We ran r2SCAN on Co3PtSiGe (Pm) and found that its net spin moment is 0.45 μB per atom.
We ran optB88-vdW on CoPtPdZn (Pmm2) (+2% biaxial strain in the (100) plane) and found that its net spin moment is 0.58 μB per atom.
When GdSn3 (P4/mmm, No. 123) is calculated with WC, the net spin moment is 0.00 μB per atom.
We ran PBEsol on a 2D form of VSe2 (remark: doubtful) and found that its net spin moment is 0.18 μB per atom.
When Ag2Co3 (R-3m, No. 166) (at the lattice parameters of Ag2Cu3) is calculated with r2SCAN, the net spin moment is 1.11 μB per atom.
When TiTaO4 (P-4m2, No. 115) (at the lattice parameters of YTaO4) is calculated with r2SCAN, the net spin moment is 0.16 μB per atom.
When FeCoPd (P3m1) is calculated with TPSS, the net spin moment is 1.63 μB per atom.
We ran optB88-vdW on LiScMn2O4 (P4/mmm, No. 123) (remark: not the ground state) and found that its net spin moment is 0.80 μB per atom.
We ran r2SCAN+rVV10 on AgCrS2 (R3m, No. 160) and found that its net spin moment is 0.75 μB per atom.
When Ba2BiVO6 (Pm, No. 6) is calculated with PBEsol, the net spin moment is 0.04 μB per atom.
When Cu5FeSe6 (P3m1, No. 156) (biaxial ε∥ = +3%, (0001) plane) is calculated with PBEsol, the net spin moment is 0.23 μB per atom.
We ran PBE+D3(BJ) on VReS4 (P-3m1) and found that its net spin moment is 0.10 μB per atom.
We ran r2SCAN+rVV10 on Mo2V2S7Se (P3m1, No. 156) and found that its net spin moment is 0.16 μB per atom.
We ran AM05 on CuFe2S4 (Fd-3m, No. 227) (under 1.5 GPa pressure) and found that its net spin moment is 0.39 μB per atom.
We ran LDA on FeMnCdPb (P4mm) (at 1.5 GPa) and found that its net spin moment is 1.55 μB per atom.
We ran PBE on TiVO4 (Cmmm, No. 65) (biaxially strained by +3% in the (001) plane, cell otherwise fixed) and found that its net spin moment is 0.17 μB per atom.
We ran r2SCAN on Cs2KVF6 (R-3m) and found that its net spin moment is 0.20 μB per atom.
We ran LDA on Al3Co4 (R-3m, No. 166) (at the lattice parameters of Fe3Co4) and found that its net spin moment is 0.11 μB per atom.
When SrRuO3 (Imma, No. 74) (+4.5% shear deformation between [010] and [100]) is calculated with PBEsol, the net spin moment is 0.36 μB per atom. When unstrained SrRuO3 (orthorhombic perovskite, Pnma) is measured, the saturation moment per atom is 0.32 μB (single crystal, magnetization).
When GeMo2SnTe6 (R3, No. 146) (biaxial ε∥ = -1.5%, (0001) plane) is calculated with rev-vdW-DF2, the net spin moment is 0.41 μB per atom.
We ran PBEsol on Li4Fe4PAs3 (Amm2, No. 38) and found that its net spin moment is 0.08 μB per atom.
When CrVS4 (P2/m, No. 10) is calculated with PBE+D3(BJ), the net spin moment is 0.28 μB per atom.
We ran r2SCAN on Na2Mn2Nb4O13 (C2/m, No. 12) and found that its net spin moment is 0.00 μB per atom.
We ran PBE on ScNbFe4 (P-6m2, No. 187) (under 5 GPa pressure) and found that its net spin moment is 0.90 μB per atom. When Sc0.5Nb0.5Fe2 (alloy, P63/mmc) at ambient pressure is measured, the saturation moment per atom is 0.1433 μB (4 K, magnetometry).